DFT results

Crystal, Symmetry, System, Method, Calculated minimum direct band gap [eV], measured
Bi2Se2Te, R3m, "sheet, 2 layers", LDA, 0.512, "bulk Bi2Se2Te (alloy, R-3m): band gap 0.25 eV (ARPES at 10-80 K)"